Calculated properties

At the optB86b-vdW level, rhenium tetraboride (P6₃/mmc) shows a lattice parameter along the a axis of 2.932 angstrom and a lattice constant c of 10.829 angstrom. As measured, it has a = 2.93, c = 10.815 Å (hexagonal, puckered boron layers linked by B2 dumbbells, 300 K, synchrotron powder XRD).